First-principles data

Task: estimate the DFT-r2SCAN result for Pb substituting for Ti (14-fold site) in Ti2Ni [Fd-3m] (1 in 16).
Answer: a-axis lattice constant 11.28 angstrom, average distance from the impurity site to the 14 nearest atoms 2.935 angstrom and ΔV/V (per-atom volumes) 1.108 %

Q: What does DFT-r2SCAN give for Mg3CdHgSeTe4 [P1]?
A: The mean interatomic distance between magnesium and its 4 nearest neighbouring atoms is 2.741 angstrom.

Task: estimate the DFT-HSE06 result for the (11-20) surface plane of PbS [P6$_{3}$/mmc] (12.2 Å thick).
Answer: computed bandgap energy 1.16 eV
When bulk PbS (NaCl type, Fm-3m) is measured, the band gap is 0.42 eV.

Q: What does DFT (LDA) give for ScCaB$_{4}$ [P6/mmm]?
A: The computed bandgap energy is 0.00 eV.

Task: estimate the PET-OMat-S+D3(BJ) (machine-learned potential) result for the (100) surface plane of tetragonal double perovskite WZnSr$_{2}$O$_{6}$ (8.3 Å thick).
Answer: surface energy γ 1.38 J/m2

Task: estimate the PET-OMAD-S (machine-learned potential) result for KLi2AsBr6 [R-3].
Answer: V/N 30.1 Å³ per atom

Task: estimate the r2SCAN+D3(BJ)-ATM result for Y substituting for Sc in rock-salt ScS [Fm-3m] (1 in 27).
Answer: substitution energy E$_{sub}$ -0.11 eV

Task: estimate the DFT-PBEsol result for MnLi$_{2}$TeO$_{6}$ [C2].
Answer: V/N 10.7 Å³ per atom

Q: What does DFT (LDA) give for substitutional Mo on the Cr site in C11b AlCr$_{2}$ (5.56% Mo substitution)?
A: The average DOS within approximately ±0.4 eV of the Fermi level is 0.788 states/eV per atom.

Task: estimate the DFT-PBEsol result for substitutional N on the O site (1-fold site) in a sheet of CuSO$_{4}$ (1-in-16 replacement) (remark: not the ground state).
Answer: substitution energy E$_{sub}$ 3.52 eV

Task: estimate the DFT-r2SCAN result for the (100) surface plane of Sn$_{3}$Mg$_{4}$ [Immm] (6.5 Å thick).
Answer: WF 3.86 eV

Task: estimate the r2SCAN+rVV10 result for the (110) surface plane of Bi$_{2}$Ni$_{2}$ZrMg [I-42d] (10.9 Å thick).
Answer: surface energy γ 1.45 J/m2

Task: estimate the DFT-HSE06 result for a (11-20) surface slab of CaBa$_{4}$Te$_{5}$ (thickness ≈ 10 Å, indexed as {110} in the underlying cubic cell, Sr substituted for the outermost Ba).
Answer: IP 4.79 eV

Q: What does PET-MAD-S 1.6 (machine-learned potential) give for TiRh2Sn [I4/mmm]?
A: The incompressibility is 174 GPa.

Q: What does DFT-HSE06 give for a (001) surface slab of HfIn$_{2}$O$_{5}$ (thickness: approx. 11 Å, indexing: ordered cell, substitution: Sc for outermost In)?
A: The IP is 6.27 eV.

Q: What does DFT-HSE06 give for Os substituting for Re (site 2 of 3) in Cs4Re6Se13 [C2/c] (1 in 12) (remark: doubtful: it includes the strain energy of another functional's geometry)?
A: The substitution energy E$_{sub}$ is 1.45 eV.

Task: estimate the r2SCAN+rVV10 result for Cs2PoI6 [Fm-3m].
Answer: V/N 45.4 Å³ per atom
Experiment gives it a volume of 45.52 Å³/atom (diffraction).

Q: What does BEEF-vdW give for a neutral vacancy on the Cu sublattice in AlCu$_{3}$La$_{2}$ [P6$_{3}$/mmc] (calculated in a cell of 36 atoms)?
A: The average DOS within approximately ±0.4 eV of the Fermi level is 0.564 states/eV per atom.

Task: estimate the DFT-PBEsol result for a (11-20) film of Fe3CoNi (about 7 Å thick, with Ru for the outermost Fe) (remark: doubtful).
Answer: net spin moment 0.93 μB per atom

Task: estimate the DFT-HSE06 result for the (10-10) surface plane of Mn$_{2}$Ge [P6$_{3}$/mmc] (3.6 Å thick) (remark: doubtful).
Answer: WF 4.23 eV

Task: estimate the r2SCAN+rVV10 result for the (110) surface plane of CoFeTaTi [F-43m] (4.2 Å thick) (remark: doubtful).
Answer: WF 4.36 eV

Q: What does PET-OMat-S (machine-learned potential) give for La2Fe2P2N [C2/m]?
A: The incompressibility is 115 GPa.

Task: estimate the DFT-r2SCAN result for Sc$_{2}$S [P4/nmm].
Answer: average DOS within approximately ±0.4 eV of the Fermi level 0.698 states/eV per atom

Q: What does DFT-r2SCAN give for the (010) surface plane of AlGaS$_{2}$Se [Cm] (11.2 Å thick)?
A: The conduction band minimum below the vacuum level is 3.97 eV.

Q: What does PBEsol+DMFT give for substitutional Pb on the Bi site in CrBiS$_{3}$ [P-1] (1-in-6 replacement)?
A: The largest paramagnetic-state d-shell local moment at long times is 3.126 μ_B and the max. instantaneous d moment is 3.332 μ_B.

Q: What does HISS give for a freestanding sheet of Ta$_{2}$Te$_{2}$Se?
A: The computed energy gap between occupied and unoccupied states is 0.000 eV.

Task: estimate the DFT-PBEsol result for Pt$_{8}$Co [I4/mmm].
Answer: a-axis lattice constant 8.241 angstrom, lattice constant c 3.872 angstrom, ρ 20.45 g cm⁻³, average nearest-neighbor distance 2.697 angstrom and mean interatomic distance between platinum and its 12 nearest neighbouring atoms 2.749 angstrom

Q: What does rev-vdW-DF2 give for a freestanding sheet of W$_{2}$NbS$_{4}$Te$_{2}$ [Cm] (2-layer-thick film)?
A: The computed bandgap energy is 0.00 eV.

Q: What does DFT-HSE06 give for Cu3Al2Te6 [R3]?
A: The average DOS within approximately ±0.4 eV of the Fermi level is 0.399 states/eV per atom.

Q: What does DFT-r2SCAN give for the (010) surface plane of Al$_{8}$CuRh$_{2}$ [C2/m] (20.4 Å thick)?
A: The surface energy γ is 1.13 J/m2.

Q: What does AM05 give for monoclinic NbAlO$_{4}$ (remark: doubtful: it includes the strain energy of another functional's geometry)?
A: The enthalpy of formation is -2.92 eV per atom.

Task: estimate the DFT-r2SCAN result for substitutional Ge on the As site in TiBaAs$_{2}$O$_{8}$ [P-3] (1-in-6 replacement).
Answer: a-axis lattice constant 5.146 angstrom, lattice constant c 7.506 angstrom, average distance from the impurity site to the 4 nearest atoms 1.747 angstrom and ΔV/V (per-atom volumes) -0.288 %